Calculated properties

We ran DFT-r2SCAN on ScNbO4 (I-4m2) and found that its a is 3.937 Å, its cell parameter along the c axis is 10.22 Å, its density is 4.230 g/cm³ and its mean nearest-neighbour distance is 1.992 Å.
When Ag2MnAlF7 (Ima2) is calculated with PBE+U, the a is 10.51 Å, the unit-cell edge length b is 7.778 Å and the cell parameter along the c axis is 7.475 Å.
When ordered Hf0.25Ti0.75Si (Pm, No. 6) (+2.4% uniaxial strain parallel to [001]) is calculated with DFT-PBEsol, the a is 5.014 Å, the unit-cell edge length b is 3.621 Å, the cell parameter along the c axis is 6.724 Å, the density is 5.909 g/cm³, the mean nearest-neighbour distance is 2.491 Å and the min. Si–1NN distance is 2.391 Å.
When HfO3Sr (Pm-3m) is measured, a = 4.08 Å (perovskite, cubic perovskite cell). When HfO3Sr (perovskite) is measured, the density is 7.74 g/cm³ (from unit-cell volume). When cubic perovskite HfO3Sr is calculated with DFT-PBEsol, the a is 4.106 Å, the density is 7.536 g/cm³ and the mean nearest-neighbour distance is 2.223 Å.
When As2Fe2H2O10Pb (C2/m) is measured, a = 9.066, b = 6.286, c = 7.564 Å (X-ray structure refinement, on the paper's own axes). When As2Fe2H2O10Pb (carminite, Cccm) is measured, the density is 5.46 g/cm³ (X-ray density from cell). When mawbyite (As2Fe2H2O10Pb) is calculated with DFT-PBE, the a is 9.344 Å, the unit-cell edge length b is 6.256 Å, the cell parameter along the c axis is 7.728 Å, the density is 5.115 g/cm³, the mean nearest-neighbour distance is 1.633 Å and the ∠(a, c) of the conventional cell is 115.0 deg.
As measured, As2CaMg2 (P-3m1) has a = 4.34, c = 7.13 Å (Al2CaSi2 type, X-ray diffraction) and a density of 3.4 g/cm³ (Al2CaSi2 type, X-ray density). We ran DFT-PBEsol on As2CaMg2 (P-3m1, No. 164) and found that its a is 4.338 Å, its cell parameter along the c axis is 7.041 Å, its density is 3.453 g/cm³, its mean nearest-neighbour distance is 2.722 Å, its min. As–1NN distance is 2.640 Å and its longest As bond length in the first coordination shell is 3.048 Å.
When HfS5W (I4mm, No. 107) (pressure: 2 GPa) is calculated with DFT-PBE, the a is 6.503 Å, the cell parameter along the c axis is 11.14 Å, the density is 3.686 g/cm³, the mean nearest-neighbour distance is 2.273 Å, the min. S–1NN distance is 2.193 Å and the longest S bond length in the first coordination shell is 2.418 Å.
When CaHfO6PbTi (I-4, No. 82) is calculated with DFT-PBE, the a is 5.610 Å, the cell parameter along the c axis is 8.125 Å, the density is 7.397 g/cm³ and the mean nearest-neighbour distance is 2.108 Å.
When TaTi4C5 (R-3m) is calculated with DFT-PBEsol, the a is 3.066 Å, the cell parameter along the c axis is 37.37 Å, the density is 7.082 g/cm³, the mean nearest-neighbour distance is 2.157 Å, the min. C–1NN distance is 2.143 Å and the longest C bond length in the first coordination shell is 2.189 Å.
When Ba2ZrPbO6 (P4/mmm) is calculated with DFT-PBEsol, the a is 4.233 Å, the cell parameter along the c axis is 8.423 Å, the density is 7.360 g/cm³, the mean nearest-neighbour distance is 2.271 Å, the min. O–1NN distance is 2.057 Å and the longest O bond length in the first coordination shell is 2.154 Å.
When SnGeSi6 (P-42m) is calculated with DFT-PBE, the a is 5.645 Å, the cell parameter along the c axis is 5.653 Å, the density is 3.317 g/cm³, the mean nearest-neighbour distance is 2.423 Å, the min. Sn–1NN distance is 2.552 Å and the longest Sn bond length in the first coordination shell is 2.552 Å.
We ran DFT-PBE on TiWO5 (Pmn21) and found that its a is 3.814 Å, its unit-cell edge length b is 3.918 Å, its cell parameter along the c axis is 12.69 Å, its density is 5.458 g/cm³ and its mean nearest-neighbour distance is 1.817 Å.
We ran DFT-PBE on HfCo3C4 (P63/m) and found that its a is 7.738 Å and its cell parameter along the c axis is 3.029 Å.
Experiment gives unstrained As2GeZn (chalcopyrite, I-42d) a = 5.672, c = 11.153 Å (298 K) and a density of 5.32 g/cm³. We ran DFT-PBE on chalcopyrite As2GeZn (-2% uniaxial strain parallel to [001]) and found that its a is 5.793 Å, its cell parameter along the c axis is 11.14 Å, its density is 5.115 g/cm³, its mean nearest-neighbour distance is 2.475 Å, its min. As–1NN distance is 2.474 Å and its longest As bond length in the first coordination shell is 2.479 Å.
We ran DFT-PBEsol on Ag2NiSn (Pmmn, No. 59) (pressure: 10 GPa) and found that its a is 4.464 Å, its unit-cell edge length b is 5.393 Å, its cell parameter along the c axis is 5.011 Å, its density is 10.82 g/cm³, its mean nearest-neighbour distance is 2.667 Å and its min. Ni–1NN distance is 2.645 Å.
We ran DFT-PBEsol on GeHfO4 (Pmn2_1, No. 31) (-0.8% biaxial strain parallel to (001)) and found that its a is 3.803 Å, its unit-cell edge length b is 6.099 Å, its cell parameter along the c axis is 9.128 Å, its density is 4.943 g/cm³, its mean nearest-neighbour distance is 1.827 Å and its min. Hf–1NN distance is 1.913 Å.
In the lab, ZnS (P63mc) shows a = 3.824, c = 31.2 Å (wurtzite 10H). In the lab, ZnS (wurtzite, P63mc) shows a density of 4 g/cm³ (293 to 298 K). We ran DFT-PBEsol on 10H-ZnS (P63mc) and found that its a is 3.789 Å, its cell parameter along the c axis is 30.95 Å, its density is 4.205 g/cm³, its mean nearest-neighbour distance is 2.320 Å and its smallest separation between any zinc atom and another atom is 2.320 Å.
We ran DFT-PBEsol on ordered Hf0.5Zr0.5O2 (P-4m2, No. 115) (-1.6% biaxial strain parallel to (110)) and found that its a is 3.553 Å, its cell parameter along the c axis is 5.072 Å, its density is 8.660 g/cm³, its mean nearest-neighbour distance is 2.068 Å, its min. Hf–1NN distance is 2.063 Å and its longest Hf bond length in the first coordination shell is 2.063 Å.
We ran DFT-r2SCAN on AlGaO4Zn (Imma, No. 74) and found that its a is 5.765 Å, its unit-cell edge length b is 5.845 Å, its cell parameter along the c axis is 8.232 Å, its density is 5.414 g/cm³, its mean nearest-neighbour distance is 1.933 Å and its min. O–1NN distance is 1.912 Å.
We ran DFT (LDA) on TiWZn6 (P4/mmm) and found that its a is 3.774 Å, its cell parameter along the c axis is 7.619 Å, its density is 9.549 g/cm³, its mean nearest-neighbour distance is 2.668 Å, its min. Zn–1NN distance is 2.668 Å and its longest Zn bond length in the first coordination shell is 2.682 Å.
We ran DFT-PBEsol on AlN6Sc5 (P-3m1, No. 164) and found that its a is 3.118 Å, its cell parameter along the c axis is 15.21 Å, its density is 4.355 g/cm³ and its mean nearest-neighbour distance is 2.194 Å.
We ran DFT-PBEsol on MgO2Pb (P4/nmm, No. 129) (+1.6% uniaxial strain parallel to [001]) and found that its a is 3.976 Å, its cell parameter along the c axis is 9.249 Å, its density is 5.984 g/cm³, its mean nearest-neighbour distance is 2.155 Å, its min. Mg–1NN distance is 1.989 Å and its longest Mg bond length in the first coordination shell is 1.989 Å.
When MoNbSSe3 (P3m1, No. 156) is calculated with rev-vdW-DF2, the a is 3.338 Å, the cell parameter along the c axis is 12.73 Å, the density is 6.186 g/cm³, the mean nearest-neighbour distance is 2.532 Å, the min. Mo–1NN distance is 2.439 Å and the longest Mo bond length in the first coordination shell is 2.557 Å.
Experimentally, AgF (rock salt (B1), Fm-3m) has a density of 7.076 g/cm³. We ran DFT-PBEsol on AgF (Pm-3m) and found that its a is 2.953 Å, its density is 8.182 g/cm³, its mean nearest-neighbour distance is 2.557 Å, its min. F–1NN distance is 2.557 Å and its longest F bond length in the first coordination shell is 2.557 Å.
When ordered MoS0.5Te1.5 (P-3m1, No. 164) is calculated with rev-vdW-DF2, the a is 3.439 Å, the cell parameter along the c axis is 27.29 Å, the density is 7.209 g/cm³ and the mean nearest-neighbour distance is 2.633 Å.
We ran DFT-r2SCAN on Bi5Ga6Sb (Pmm2, No. 25) (+1.6% uniaxial strain parallel to [100]) and found that its a is 4.539 Å, its unit-cell edge length b is 13.44 Å, its cell parameter along the c axis is 6.241 Å, its density is 6.913 g/cm³, its mean nearest-neighbour distance is 2.726 Å and its min. Bi–1NN distance is 2.744 Å.
As measured, RuP2 (Pnnm) has a = 5.117, b = 5.891, c = 2.871 Å (diffraction, on the paper's own axes) and a density of 6.261 g/cm³ (x-ray). When marcasite-type RuP2 (Pnnm) is calculated with DFT-PBEsol, the a is 5.102 Å, the unit-cell edge length b is 5.869 Å, the cell parameter along the c axis is 2.862 Å, the density is 6.318 g/cm³, the mean nearest-neighbour distance is 2.270 Å and the min. Ru–1NN distance is 2.334 Å.
When Ag2Co5Cu (P3m1, No. 156) (-1.5% biaxial strain parallel to (0001)) is calculated with DFT-PBEsol, the a is 2.545 Å, the cell parameter along the c axis is 17.06 Å, the density is 9.961 g/cm³, the mean nearest-neighbour distance is 2.465 Å, the min. Co–1NN distance is 2.391 Å and the longest Co bond length in the first coordination shell is 2.751 Å.
When Ge2NiRu2Si (P3m1, No. 156) (pressure: 12 GPa) is calculated with DFT-PBEsol, the a is 4.103 Å, the cell parameter along the c axis is 5.070 Å, the density is 9.753 g/cm³, the mean nearest-neighbour distance is 2.467 Å, the min. Ge–1NN distance is 2.448 Å and the longest Ge bond length in the first coordination shell is 2.956 Å.
When CuH2InO2 (C2, No. 5) (pressure: 12 GPa) is calculated with DFT-PBEsol, the a is 7.813 Å, the unit-cell edge length b is 5.003 Å, the cell parameter along the c axis is 2.868 Å, the density is 6.326 g/cm³, the mean nearest-neighbour distance is 1.386 Å and the min. H–1NN distance is 1.004 Å.
When Al4PAs2Sb (Pmm2) is calculated with DFT-PBEsol, the a is 4.068 Å, the unit-cell edge length b is 4.069 Å, the cell parameter along the c axis is 11.47 Å, the density is 3.589 g/cm³ and the mean nearest-neighbour distance is 2.466 Å.
When N2NbRu (P3m1, No. 156) (pressure: 3 GPa) is calculated with DFT-PBE, the a is 3.267 Å, the cell parameter along the c axis is 5.380 Å, the density is 7.413 g/cm³, the mean nearest-neighbour distance is 1.981 Å, the min. N–1NN distance is 1.906 Å and the longest N bond length in the first coordination shell is 2.145 Å.